DFT results

- hexagonal rhenium diboride (P6$_{3}$/mmc): HSE06+D3 heat of formation -0.52 eV per atom
- wurtzite cadmium(II) sulfide: vdW-DF3-opt2 heat of formation -0.65 eV per atom; vs experiment: formation enthalpy -148.8 kJ/mol, or -0.7711 eV/atom (powder, 298 K, oxide melt drop solution calorimetry)
- cotunnite-type strontium dihydride: PET-OMATPES (a learned potential that was trained on r2SCAN), at its own relaxed structure and not DFT's heat of formation -0.66 eV per atom; vs experiment: formation enthalpy -42.3 kcal/mol, or -0.611 eV/atom (distorted PbCl2 type)
- rock-salt HfC (Fm-3m): r2SCAN+D4 heat of formation -1.11 eV per atom; vs experiment: formation enthalpy -225.9 kJ/mol (cubic, 298 K)
- Pd2Al (Pnma): MACE-MPA-0 (a learned potential that was trained on PBE), at its own relaxed structure and not DFT's heat of formation -0.83 eV per atom
- CaCu5-type lanthanum pentanickel: DFT-PBE heat of formation -0.28 eV per atom; vs experiment: formation enthalpy -159.1 kJ/mol, or -0.2748 eV/atom (298 K, HCl solution calorimetry)
- ZnSc$_{2}$S$_{4}$ thiospinel: BLYP heat of formation -1.69 eV per atom
- ZrS3 (P21/m): DFT (LDA) heat of formation -1.33 eV per atom; vs experiment: formation enthalpy -619.8 kJ/mol (powder, assessed value from Chemical Thermodynamics of Zirconium)
- calomel (dimercury dichloride): DFT-PBEsol heat of formation -0.57 eV per atom; vs experiment: formation enthalpy -63.32 kcal/mol for Hg2Cl2, or -0.6865 eV/atom (298.15 K)
- orthoferrite YFO: r2SCAN+D4 heat of formation -2.86 eV per atom
- tetragonal barium titanium oxide (P4mm): r2SCAN+D4 heat of formation -3.46 eV per atom; vs experiment: formation enthalpy -1660 kJ/mol (298 K, Barin's thermochemical tables)
- zinc-blende beryllium sulphide (F$\bar{4}$3m): r2SCAN+D4 heat of formation -1.25 eV per atom; vs experiment: formation enthalpy -233 kJ/mol, or -1.21 eV/atom (298 K, thermochemical tables)
- gadolinium copper oxide (I4/mmm): DFT (LDA) heat of formation -2.96 eV per atom
- triclinic thallium antimony disulfide: LAK (remark: it relaxed far from the starting structure) heat of formation -0.48 eV per atom
- AlB2-type chromium diboride: revPBE+D3 heat of formation -0.43 eV per atom; vs experiment: formation enthalpy -0.434 eV/atom (298 K)
- Rb3Nb2AsSe11 (Cc): r2SCAN+D4 heat of formation -0.86 eV per atom
- chalcopyrite lithium indium ditelluride (I$\bar{4}$2d): B3LYP heat of formation -0.85 eV per atom
- WCl4 (C2/m): PBE0 heat of formation -0.90 eV per atom; vs experiment: formation enthalpy -443.5 kJ/mol
- Na$_{2}$In$_{2}$SiS$_{6}$ (Cc): DFT-HSE06 heat of formation -0.97 eV per atom
- orthorhombic LaGaO3 (Pnma): DFT-r2SCAN heat of formation -2.97 eV per atom
- iron thiophosphate (C2/m): PBE+D3 (remark: D3 may have made this false) heat of formation -0.33 eV per atom
- MnP-type palladium monogermanide (Pnma): OFR2 heat of formation -0.45 eV per atom
- Zn$_{3}$P$_{2}$S$_{8}$ (P$\bar{4}$n2): LAK heat of formation -0.64 eV per atom
- B2 ScRu: revPBE heat of formation -0.49 eV per atom; vs experiment: formation enthalpy -89 kJ/mol (give or take 0.023, by direct synthesis calorimetry)
- dipotassium peroxide (Cmce): rev-vdW-DF2 heat of formation -1.21 eV per atom; vs experiment: formation enthalpy -494.1 kJ/mol (298.15 K)
- rhombohedral bismuth triselenide: PBE+D3 heat of formation -0.40 eV per atom; vs experiment: formation enthalpy -140.2 kJ/mol
- scheelite-type calcium tungsten oxide: BEEF-vdW heat of formation -2.71 eV per atom; vs experiment: formation enthalpy -1624 kJ/mol, or -2.8053 eV/atom (298 K)
- trigonal dilithium hexafluorozirconate: MS2 heat of formation -3.41 eV per atom
- orthorhombic silicon(IV) sulfide: vdW-DF3-opt2 heat of formation -0.65 eV per atom; vs experiment: formation enthalpy -250.6 kJ/mol (298 K)
- Heusler Ni$_{2}$NbSn: vdW-DF2 heat of formation -0.05 eV per atom
- Zn2GeO4 (R-3): rev-vdW-DF2 heat of formation -1.66 eV per atom
- Ba4Ru3O10 (Cmce): DFT-r2SCAN heat of formation -2.17 eV per atom